Simulation summary

We ran HSE on Rb2MgHgCdTe4 in I222 and found that its calculated smallest direct gap is 2.19 eV and its calculated Eg (with SOC) is 1.97 eV.

We ran Boltzmann equation in r2SCAN on Mg2SeS in P-4m2 (temperature: 300) and found that its average lattice thermal conductivity at room temperature (r2SCAN) is 20.9 W/(m·K), its 300 K lattice thermal conductivity (LTC) in the lowest-κ direction from r2SCAN Boltzmann transport calculations is 17.77 W/(m·K), its κL,max/κL,min at room temperature (r2SCAN, BTE) is 1.26, its average phonon linewidth-to-frequency ratio at room temperature from the Boltzmann transport equation with r2SCAN is 0.70 % and its wave-like tunneling fraction of the lattice thermal conductivity at room temperature from the Boltzmann transport equation with r2SCAN is 0.39 %.

When LaCuO3 in R-3c is calculated with r²SCAN, the formation energy per atom is -2.27 eV/atom.

When TiV3O8 in P1 is calculated with r2SCAN+U, the ρ is 3.92 g/cm³ and the formation energy with respect to competing phases is 23 meV per atom.

When CaSb₂O₄ in P4₂/mbc, #135 is calculated with HSE, the calculated bandgap energy is 3.61 eV.

When Ba3Al2TiO4(BO3)2F2 in Amm2 is calculated with DD-r2SCANH with spin-orbit coupling, the DD-r²SCANH direct–fundamental gap difference Eg,dir − Eg is 0.30 eV.

When ErLi₂NaO₃ in P2₁/c, #14 is calculated with r²SCAN, the bulk modulus B0 is 105 GPa.

When Ga₂BiO₄ in I4₁/amd, #141 is calculated with r²SCAN, the bulk modulus B0 is 94 GPa.

We ran r2SCAN, Reuss's bound at 300 K on Mg₉Sr₈Na₇ in R3̄m, #166 and found that its bulk modulus (Reuss bound) at room temperature calculated with r²SCAN is 15.8 GPa.

When niobium oxide dibromide in C2, #5 is calculated with vdW-DF-cx, the magnetic moment is 0.00 μB per atom.

We ran HSE on La₂SrSe₂S₂ in Pnma, #62 and found that its mean atomic volume is 28.5 A^3/atom.

We ran Boltzmann equation in PET-MAD, on a structure that the potential relaxed and DFT didn't on cadmium oxide in P6₃/mmc, #194 (temperature: 300) and found that its direction-averaged lattice thermal conductivity at room temperature from the phonon BTE with a machine-learning interatomic potential is 17.36 W/(m·K), its maximum directional lattice thermal conductivity κ_lat at room temperature (BTE with MLIP force constants) is 24.80 W/(m·K), its lowest directional lattice thermal conductivity at room temperature from the Boltzmann transport equation with a machine-learning interatomic potential is 13.64 W/(m·K), its anisotropy factor κ_lat(max)/κ_lat(min) at room temperature from the BTE with MLIP force constants is 1.82, its average lattice thermal conductivity without isotope scattering at room temperature from the Boltzmann transport equation with a machine-learned interatomic potential is 17.81 W/(m·K) and its average phonon linewidth-to-frequency ratio at room temperature from the Boltzmann transport equation with a machine-learned interatomic potential is 2.90 %.

When a (121)-oriented surface of NbSrO₃ in Imma, #74 is calculated with r²SCAN, the E_surf is 1.46 J m-2.

We ran r²SCAN on Ti₃La₄O₁₂ in R3̄, #148 and found that its max. principal κL (300 K, BTE, r2SCAN) is 2.88 W/(m·K) and its lattice heat conductivity over linear thermal expansivity (λ_lat/α) at room temperature with the r2SCAN functional is 0.27 MW/m.

When anti-Th3P4-type Pr₄As₃ is calculated with r2SCAN+rVV10 (remark: 4f moments left out), the magnetic moment is 0.00 μB per atom.

When a (010)-oriented surface of BeCN₂ in Amm2, #38 is calculated with r2SCAN+rVV10, the E_surf is 0.19 J m-2.

We ran r²SCAN on the (331) surface of rock-salt SiC in Fm-3m and found that its work function Φ is 4.20 eV. In the lab, SiC (phase not stated) shows a work function of 3.5 eV (thermionic emission).

When trifluorosulfonium tetrafluoroborate in P2₁3, #198 is calculated with r2SCAN+rVV10, the mean atomic volume is 13.3 A^3/atom. Experiment gives (SF3)(BF4) (Pnma) a volume of 13.77 Å³/atom (diffraction).

We ran harmonic phonons in HSE06 (as a correction to r2SCAN's) on Al2HfO5 in Cmcm and found that its HSE06 frequency of the softest zone-centre optic mode (negative when imaginary) is -40 cm-1, its HSE06 highest zone-center phonon frequency without the non-analytical correction is 867 cm-1, its HSE06-calculated lowest vibrational frequency among modes that double the unit cell (negative for an unstable mode) is -127 cm-1, its largest imaginary phonon frequency (HSE06, given as negative, 0 if none) is -127 cm-1 and its highest phonon wavenumber from the HSE06 hybrid functional is 934 cm-1.

When Rb3C6F2 in R-3m is calculated with r²SCAN, the calculated bandgap energy is 0.00 eV.

We ran r2SCAN+rVV10, at 300 K with vibrations on Al₂GeTe in I4̄2d, #122 and found that its mean atomic volume at room temperature (r²SCAN, lattice vibrations included) is 26.70 A^3/atom.

When PtPS in Pbcn, #60 is calculated with r²SCAN, the mean atomic volume is 19.3 A^3/atom.

We ran AMSET without the carriers' screening of phonons (r2SCAN's bands fitted to HSE06's, with spin-orbit coupling) on ScTlSe₂ in P6₃/mmc, #194 (temperature: 300, bands: hse06, carriers: electrons, doping: 19) and found that its S (AMSET, ne = 10¹⁹ cm⁻³, T = 300 K) is -276 uV/K, its peak n-type thermoelectric power factor S²σ at room temperature from AMSET is 3.6 μW/(cm K²), its AMSET power factor at room temperature and optimal electron doping along the most favourable axis is 5.8 μW/(cm K²), its AMSET n-type PF_best/PF_worst at room temperature and the optimal doping for the best axis is 8.9 and its maximum figure of merit zT under electron doping at room temperature using an assumed lattice thermal conductivity is 0.09.

When CaSc4B4ON2 in P3m1 is calculated with r²SCAN, the 300 K resistivity of 8-nm-wide square nanowires from r2SCAN, corrected for spin-orbit interaction where applicable is 29.6 μΩ cm, the Drude relaxation time at room temperature (r2SCAN, with any spin-orbit correction) is 22.8 fs, the electrical resistivity due to phonon scattering at 77 K in the Ziman approximation, using r2SCAN with any correction for spin-orbit interaction is 0.67 μΩ cm, the plasma energy ħω_p calculated with r2SCAN, including any SOC shift is 3.00 eV, the relative increase in electron-phonon resistivity with temperature at room temperature in r²SCAN (spin-orbit correction included, if any) is 0.540 % per K and the electrical resistivity anisotropy ratio (max/min) is 475.57.